CdZnSi2As4 (I-4) by r2SCAN → lattice parameter along the a axis 5.753 angstrom, cell length c 10.97 angstrom
GaAl3As2Sb2 (R3m, No. 160) by r2SCAN → lattice parameter along the a axis 4.196 angstrom, cell length c 41.12 angstrom
KB3S5 (P1, No. 1), Te substituting for S (site 2 of 5), 1 in 20 by r2SCAN → lattice parameter along the a axis 5.486 angstrom, lattice constant b 6.079 angstrom, cell length c 6.296 angstrom, mean distance between the dopant and its 2 nearest neighbours 2.170 angstrom, relative variation of the volume per atom 3.017 %
Ta2AuAl, (110) film, about 8 Å thick by PBEsol → lattice parameter along the a axis 4.022 angstrom, lattice constant b 8.292 angstrom, mean nearest-neighbour distance 2.723 angstrom, thickness excluding van der Waals radii 6.309 angstrom
Ta2W3S10 (P1), Br substituting for S (site 10 of 10), 1 in 20 by r2SCAN+D3(BJ) → lattice parameter along the a axis 3.239 angstrom, lattice constant b 6.404 angstrom, cell length c 14.14 angstrom, mean distance between the dopant and its 3 nearest neighbours 2.588 angstrom, relative variation of the volume per atom 1.046 %
AuBi (P63/mmc) by r2SCAN → lattice parameter along the a axis 4.599 angstrom, cell length c 5.598 angstrom, volumetric mass density 13.15 g/cm^3, mean nearest-neighbour distance 2.900 angstrom, average distance d_avg from Bi to the 6 nearest atoms 3.001 angstrom
Mo2PtAl9 (R3, No. 146) by r2SCAN → lattice parameter along the a axis 4.918 angstrom, cell length c 26.00 angstrom
H2MnPCO6 (C2/m), Cd substituting for Mn, 1 in 4 by HSE06 → lattice parameter along the a axis 6.121 angstrom, lattice constant b 15.22 angstrom, cell length c 5.513 angstrom, mean distance between the dopant and its 6 nearest neighbours 2.318 angstrom, relative variation of the volume per atom 1.959 %
RbCuO2 (C2/c, No. 15) by r2SCAN → lattice parameter along the a axis 6.708 angstrom, lattice constant b 9.250 angstrom, cell length c 5.302 angstrom, volumetric mass density 3.810 g/cm^3, mean nearest-neighbour distance 2.080 angstrom, β angle of the conventional unit cell 106.4 deg
Ca5In (P-1) by r2SCAN (remark: doubtful: the k-mesh, or the interpolation on it, may be too coarse) → lattice parameter along the a axis 4.156 angstrom, lattice constant b 7.106 angstrom, cell length c 8.400 angstrom
BaSr2GaO4F (I4/mcm, No. 140), P substituting for O, 1 in 16 by HSE06 → lattice parameter along the a axis 7.036 angstrom, cell length c 11.55 angstrom, average distance from the dopant atom to the nearest neighboring atom 2.236 angstrom, relative variation of the volume per atom 4.763 %
NbIr3 (Pm-3m) by r2SCAN → lattice parameter along the a axis 3.899 angstrom [measured: a = 3.893 Å (diffraction)]
In3Ga3AlSb7 (Cm, No. 8) by r2SCAN → lattice parameter along the a axis 14.80 angstrom, lattice constant b 4.466 angstrom, cell length c 13.41 angstrom
TaTi3C4 (Pm-3m, No. 221) by r2SCAN → lattice parameter along the a axis 4.366 angstrom
Sr2Fe2OSe2F2 (I4/mmm, No. 139) by r2SCAN → lattice parameter along the a axis 4.073 angstrom, cell length c 18.72 angstrom
titanite-type CaGe2O5 (C2/c, No. 15), Mg substituting for Ge (4-fold site), 12.5% Mg by r2SCAN → lattice parameter along the a axis 6.670 angstrom, lattice constant b 8.850 angstrom, cell length c 7.057 angstrom, mean distance between the dopant and its 4 nearest neighbours 1.928 angstrom, relative variation of the volume per atom 2.777 %
TlGeI3 (Pnma, No. 62) by HSE06 → lattice parameter along the a axis 10.63 angstrom, lattice constant b 4.420 angstrom, cell length c 16.36 angstrom, volumetric mass density 5.683 g/cm^3, mean nearest-neighbour distance 3.044 angstrom, minimum interatomic distance 2.820 angstrom [measured: a = 10.066, b = 4.414, c = 16.359 Å (experimental cell quoted from ICSD 201144, on the paper's own axes)]
RbCuTe3 (C2/c) by r2SCAN → lattice parameter along the a axis 7.746 angstrom, lattice constant b 10.86 angstrom, cell length c 7.957 angstrom
Sc2InAl2N5 (I4mm, No. 107), Zr substituting for Sc (site 2 of 2), 1 in 10 by r2SCAN → lattice parameter along the a axis 3.132 angstrom, cell length c 21.77 angstrom, mean distance between the dopant and its 6 nearest neighbours 2.220 angstrom, relative variation of the volume per atom 0.518 %
Y6Au5Sn (Cmmm, No. 65) by r2SCAN → lattice parameter along the a axis 5.096 angstrom, lattice constant b 15.33 angstrom, cell length c 7.280 angstrom, volumetric mass density 9.560 g/cm^3, mean nearest-neighbour distance 3.097 angstrom, minimum interatomic distance 3.077 angstrom
MgLa4Zn (P4/mmm, No. 123), Al substituting for Mg, 1 in 4 by r2SCAN → lattice parameter along the a axis 3.911 angstrom, cell length c 12.28 angstrom, mean distance between the dopant and its 8 nearest neighbours 3.308 angstrom, relative variation of the volume per atom -0.932 %
InGeS3, sheet by r2SCAN → lattice parameter along the a axis 3.633 angstrom, lattice constant b 12.36 angstrom, thickness excluding van der Waals radii 8.607 angstrom
KBaCoH6 (F-43m) by r2SCAN → lattice parameter along the a axis 7.811 angstrom
CaY2Au2CuIn3 (Cm, No. 8), Pd substituting for Au, 1 in 6 by r2SCAN → lattice parameter along the a axis 7.728 angstrom, lattice constant b 13.35 angstrom, cell length c 3.867 angstrom, mean distance between the dopant and its 9 nearest neighbours 2.978 angstrom, relative variation of the volume per atom -0.419 %
Mg2YAg (F-43m) by r2SCAN → lattice parameter along the a axis 7.087 angstrom
SrPd2GeP (I4mm, No. 107) by r2SCAN → lattice parameter along the a axis 4.328 angstrom, cell length c 9.987 angstrom
InAl5As6 (C2, No. 5), Ga substituting for In, 1 in 4 by r2SCAN → lattice parameter along the a axis 12.80 angstrom, lattice constant b 5.728 angstrom, cell length c 8.098 angstrom, mean distance between the dopant and its 4 nearest neighbours 2.470 angstrom, relative variation of the volume per atom -0.886 %
Ga7AlN6P2 (Cm, No. 8), Si substituting for P (next to 1 Al and 3 Ga), 1 in 4 by r2SCAN → lattice parameter along the a axis 12.59 angstrom, lattice constant b 3.278 angstrom, cell length c 11.67 angstrom, mean distance between the dopant and its 4 nearest neighbours 2.304 angstrom, relative variation of the volume per atom 0.392 %
Nb4AlC3 MAX phase, Co substituting for Al, 25% Co by r2SCAN → lattice parameter along the a axis 3.139 angstrom, cell length c 24.06 angstrom, mean distance between the dopant and its 12 nearest neighbours 2.921 angstrom, relative variation of the volume per atom -1.063 %
BaPtSn3 (I4mm, No. 107) by r2SCAN → lattice parameter along the a axis 4.930 angstrom, cell length c 11.17 angstrom [measured: a = 4.85 Å (single crystal, single-crystal X-ray diffraction)]
Na3Ca3InP4 (P6_3mc, No. 186) by r2SCAN → lattice parameter along the a axis 9.355 angstrom, cell length c 7.105 angstrom [measured: a = 9.358, c = 7.148 Å (200 K, diffraction)]
Cu2ZnSnS4 (I-42m), P substituting for Sn, 1 in 4 by r2SCAN → lattice parameter along the a axis 5.382 angstrom, cell length c 10.74 angstrom, mean distance between the dopant and its 4 nearest neighbours 2.265 angstrom, relative variation of the volume per atom -1.851 %